PbO2 (P42/mnm) | DFT-PBEsol | volume: 15.6 Å^3/atom [experiment: volume = 13.87 Å³/atom (diffraction)]
Mn2AsPS6, ultrathin sheet, +3% biaxial strain in its plane | SCAN | net magnetic moment μ: 0.80 μB per atom
hafnium titanate (I-4m2, No. 119), +0.5% biaxial strain in the (110) plane | DFT (LDA) | electron effective mass m*: 0.73 mₑ
RbNaO8Br2 (R3m) | DFT (LDA) | volume: 18.0 Å^3/atom
HgMg7Te8 (Pm, No. 6) | DFT (r2SCAN) | mean distance d_avg of the 4 nearest atoms from the Mg site: 2.797 Å
tetragonal LaOBiS2 | PBE+D3(BJ) (remark: doubtful) | one-third of the trace of the high-frequency dielectric tensor: 12.83 | orientationally averaged refractive index in the long-wavelength limit: 3.582
AgInBi2 (P-6m2, No. 187), on the lattice of AgInSn2 | SCAN (remark: doubtful) | DOS within ~0.2 eV of E_F: 0.493 states/eV per atom
CdHgSe2 (P3m1, No. 156), +1% biaxial strain in the (0001) plane, other dimensions held | DFT (r2SCAN) | average nearest-neighbor distance ⟨d_NN⟩: 2.685 Å | min. Se–1NN distance: 2.678 Å | longest Se bond length in the first coordination shell: 2.702 Å
CoAuSn8 (C222, No. 21) | SevenNet-0 (machine-learned potential) | Voigt–Reuss–Hill shear modulus: 9.40 GPa | Young's modulus (Voigt–Reuss–Hill average): 26.58 GPa
Al2NP (P-6m2, No. 187) | DFT (LDA) | electron effective mass m*: 0.13 mₑ
BaPbSn2O6 (Amm2, No. 38) | DFT-PBEsol | lowest Γ-point phonon frequency excluding acoustic modes (imaginary reported as negative): -36.88 cm^-1 | one-third of the trace of the high-frequency dielectric tensor: 5.307 | orientationally averaged refractive index in the long-wavelength limit: 2.304
CdZnI4, ultrathin sheet | rSCAN | E_vac − E_VBM: 6.58 eV
elemental phosphorus (Cmce, No. 64) | PBE+D3(BJ) | volume: 17.6 Å^3/atom [experiment: volume = 19.03 Å³/atom (293 K, diffraction)]
zinc silicon nitride (R3m, No. 160) | DFT (LDA) | direction-averaged hole mass m_h (harmonic mean): 0.677 mₑ | Voigt–Reuss–Hill shear modulus: 95.15 GPa | Young's modulus (Voigt–Reuss–Hill average): 246.3 GPa | second-order elastic constant C11: 352.6 GPa | second-order elastic constant C12: 130.7 GPa
SbAlSe2Te (R3m, No. 160) | PET-OMAD-S+D3(BJ) (machine-learned potential) | Voigt–Reuss–Hill shear modulus: 22.22 GPa | Young's modulus (Voigt–Reuss–Hill average): 57.93 GPa | second-order elastic constant C11: 84.58 GPa | second-order elastic constant C12: 36.36 GPa | second-order elastic constant C13: 34.64 GPa | second-order elastic constant C33: 66.18 GPa
L12 TiZn3 (Pm-3m, No. 221) | DFT (LDA) | volume: 13.8 Å^3/atom [experiment: volume = 15.20 Å³/atom (diffraction)]
Ag2LiScCl6 (Fm-3m, No. 225), at 6 GPa | AM05 | electron effective mass m*: 0.32 mₑ
Ga2PAs (P3m1, No. 156), +1.6% biaxial strain in the (0001) plane | GFN1-xTB (tight binding) | volume: 23.8 Å^3/atom
Lu3C2I (P-3m1, No. 164) | PET-OMAD-S (machine-learned potential) (remark: without LO-TO splitting) | highest optical phonon frequency at Γ: 514 cm^-1
spinel Ni3O4 | MACE-MPA-0 (machine-learned potential) | volume: 9.9 Å^3/atom
ZrTiPd2Sn2 (P-4m2, No. 115) | DFT-PBE | formation energy per atom: -0.67 eV atom⁻¹
Mo6AlSi (Pm-3) | DFT (r2SCAN) | computed electronic band gap: 0.00 eV
rock salt titanium mononitride (Fm-3m, No. 225), -0.75% uniaxial strain along [110] | DFT-PBEsol | density: 5.544 g/cc | average nearest-neighbor distance ⟨d_NN⟩: 2.098 Å | min. N–1NN distance: 2.098 Å | longest N bond length in the first coordination shell: 2.105 Å | average lateral strain: 0.181 % [experiment: unstrained TiN (Fm-3m): density = 5.43 g/cm³ (theoretical density)]
infinite-layer SrFeO2 (P4/mmm, No. 123), spins alternating (100) planes | optB88-vdW | volume: 13.5 Å^3/atom [experiment: SrFeO2 (P4/mmm): volume = 13.84 Å³/atom (diffraction)]
B1 magnesia, +3% biaxial strain in the (001) plane | DFT-PBEsol | electron effective mass m*: 0.33 mₑ
SiGe (P-3m1), +1.6% biaxial strain in the (11-20) plane | GFN1-xTB (tight binding) | ΔE vs. the undeformed cell: 5.449 meV atom⁻¹ | mean in-plane normal stress in the tension-positive convention: 2.345 GPa
Mg4PdZn (C2/m, No. 12) | DFT (LDA) | DOS within ~0.2 eV of E_F: 0.283 states/eV per atom
Mn3Ni3GeP2 (P-6, No. 174) | SevenNet-l3i5 (machine-learned potential) (remark: without LO-TO splitting) | highest optical phonon frequency at Γ: 405 cm^-1
NaPSe2 (C2/m, No. 12) | DFT (r2SCAN) | volume: 26.5 Å^3/atom
YGa3N4 (Pm-3m, No. 221), on the lattice of ScGa3N4 | SevenNet-0 (machine-learned potential) | compression modulus: 339 GPa
AuPtAl4 (Cccm) | PET-OMat-S (machine-learned potential) (remark: without LO-TO splitting) | highest optical phonon frequency at Γ: 342 cm^-1
lead zirconate titanate 50/50 (Cm, No. 8) | DFT (r2SCAN) | Voigt–Reuss–Hill shear modulus: 39.98 GPa | Young's modulus (Voigt–Reuss–Hill average): 107.7 GPa | polycrystalline Poisson's ratio ν (Hill average): 0.346 | isotropic aggregate V_P: 4.669 km/s | transverse sound velocity v_t of the polycrystalline aggregate: 2.263 km/s [experiment: PbZr0.5Ti0.5O3 (alloy): shear modulus = 30 GPa (ceramic, sample possibly porous)]